At the revPBE+D3 level, trilithium nitride in P6/mmm, #191 shows a V/N of 10.0 Å³/atom. In experiments on it, the volume is 11.36 Å³/atom (diffraction).
According to r2SCAN+D4, double perovskite Cs2NaFeCl6 in Fm-3m has a lattice parameter along the a axis of 10.317 Å. In experiments on Cs2NaFeCl6 (Fm-3m), a = 10.278 Å (30 K, neutron powder diffraction).
According to DFT (r2SCAN), omeiite (As2Os) has an atomisation energy per atom of 4.90 eV/atom.
According to optB88-vdW, titanium(II) bromide in P-3m1, #164 has a m_spin(Ti) of 1.36 μ_B.
According to PBE+D3, B3Ba6S12Sb in P2_1/c, #14 has a calculated Eg of 2.49 eV.
According to SCAN, A-lanthanum sesquioxide has a G (polycrystalline average) of 42.9 GPa, a polycrystalline elastic modulus E of 115 GPa, a polycrystalline Poisson's ratio ν of 0.344, an elastic stiffness coefficient c11 of 214 GPa, an elastic stiffness coefficient c12 of 126 GPa and an elastic stiffness coefficient c13 of 86.5 GPa.
At the PBE0 level, YLF (lithium yttrium tetrafluoride) shows a calculated direct gap Eg^dir of 11.06 eV. Experiment gives LiYF4 (I41/a) a band gap of 10.5 eV.
At the r2SCAN0 level, zinc-blende CdSe in F-43m shows an elastic stiffness coefficient c33 of 67.0 GPa, an elastic stiffness coefficient c44 of 24.2 GPa and an elastic stiffness coefficient c66 of 24.2 GPa.
According to r2SCAN+U, dioptase (CuSiO3·H2O) has a calculated direct gap Eg^dir of 2.70 eV. Measurements on CuSiO3·H2O (R-3) find a band gap of 3.8 eV (rhombohedral dioptase, hexahydrate, powder, 300 K, UV-VIS reflectance).
At the RPBE level, Bi2MoO6 in P21/c (remark: it relaxed far from the starting structure) shows a lattice parameter along the a axis of 18.905 Å, a unit-cell edge length b of 25.197 Å, a lattice parameter c of 6.123 Å and a unit-cell angle β of 81.24 deg.
According to hybrid DFT (HSE06), EuGeS4Zn in Fddd, #70 has a V/N of 23.6 Å³/atom. When EuGeS4Zn (Fddd) is measured, the volume is 23.04 Å³/atom (296 K, diffraction).
At the r2SCAN-L level, rhombohedral diantimony tritelluride shows an E_f of -0.12 eV/atom. Experimentally, it has a formation enthalpy of -56.5 kJ/mol (rhombohedral, 298 K).
According to DFT (r2SCAN), NaNO2 in Imm2 has an atomisation energy per atom of 3.80 eV/atom.
At the r2SCAN+D3 level, GeTe4Zr in Cmc2_1, #36 shows a V/N of 29.9 Å³/atom. In the lab, it shows a volume of 29.04 Å³/atom (150 K, diffraction).
According to DFT (r2SCAN), scheelite-type barium tungsten oxide in I4_1/a, #88 (crystal structure from r2SCAN with D4 dispersion) (remark: of the electrons alone, at long wavelengths) has an index of refraction of 1.81 and an optical birefringence of 3.86e-05. Experimentally, it has a refractive index of 1.84.
According to G₀W₀@r2SCAN, AsBrHg3S4 in P6_3mc, #186 (r2SCAN-optimized structure) has a calculated direct gap Eg^dir of 2.91 eV.
According to r2SCAN+D3, In3La in Pm-3m, #221 has an E_f of -0.60 eV/atom. In experiments on it, the formation enthalpy is -49.94 kcal/mol (AuCu3 type, 298 K, DTA).
According to revPBE+D3, cubic germanium(II) telluride in Fm-3m, #225 has an E_f of -0.11 eV/atom. Experiment gives GeTe (R3m) a formation enthalpy of -33.4 kJ/mol (298 K).
At the revPBE level, PbFCl-type barium chlorofluoride shows a V/N of 25.1 Å³/atom. Experimentally, BaClF (P4/nmm) has a volume of 23.56 Å³/atom (diffraction).
According to PBEsol, harmonic, on the crystal relaxed again in that, skutterudite cobalt triarsenide in Im-3, #204 (remark: without LO-TO splitting) has an ω_max(Γ) of 326 cm^-1.
According to r2SCAN+D4, wulfenite (lead molybdenum oxide) has an E_f of -2.02 eV/atom. In experiments on it, the formation enthalpy is -1051.9 kJ/mol (wulfenite, 298.15 K).
At the B3LYP level, xenotime erbium(III) phosphate shows a lattice parameter along the a axis of 6.898 Å and a lattice parameter c of 6.018 Å. As measured, ErPO4 (I41/amd) has a = 6.851, c = 5.997 Å (diffraction).
At the optB88-vdW level, CsTbCdSe3 in Cmcm shows an E_f of -1.44 eV/atom.
At the revTPSS level, cubic Laves phase Co2Hf shows a m_spin(Hf) of 0.12 μ_B and a m_spin(Co) of 0.80 μ_B.
At the HSE06+D3 level, perovskite gadolinium manganite shows a Debye temperature of 492 K. Experimentally, GdMnO3 (Pnma) has a Debye temperature of 474 K (calorimetric, approximate, from low-temperature specific heat).
At the revTPSS level, monoclinic zinc tungsten oxide shows a G (polycrystalline average) of 54.9 GPa, a polycrystalline elastic modulus E of 147 GPa, a polycrystalline Poisson's ratio ν of 0.341, an elastic stiffness coefficient c11 of 230 GPa, an elastic stiffness coefficient c12 of 112 GPa and an elastic stiffness coefficient c13 of 121 GPa.
At the hybrid DFT (HSE06) level, IrO2 in P42/mnm shows a V/N of 10.4 Å³/atom. In the lab, IrO2 (P42/mnm) shows a volume of 10.68 Å³/atom (diffraction).
At the DFT-PBE level, 6H-B Ba3NiO9Sb2 shows a m_spin(Ni) of 1.47 μ_B.
At the r2SCANh level, zircon-type yttrium chromate(V) shows a lattice parameter along the a axis of 7.097 Å and a lattice parameter c of 6.225 Å. Experiment gives it a = 7.112, c = 6.251 Å (diffraction).
At the DFT-PBE level, hexagonal cadmium monosulfide shows an E_f of -0.66 eV/atom. Measurements on CdS (P63mc) find a formation enthalpy of -0.839 eV/atom (single crystal, 298 K).
According to BEEF-vdW, with its ensemble's spread, roaldite (tetrairon mononitride) has an E_f of -0.01 eV/atom. Measurements on it find a formation enthalpy of -10.9 kJ/mol (at 298 K).
At the r2SCANh level, strontium magnesium tetrafluoride in P2_1, #4 (r2SCAN-optimized structure) shows a calculated direct gap Eg^dir of 8.76 eV.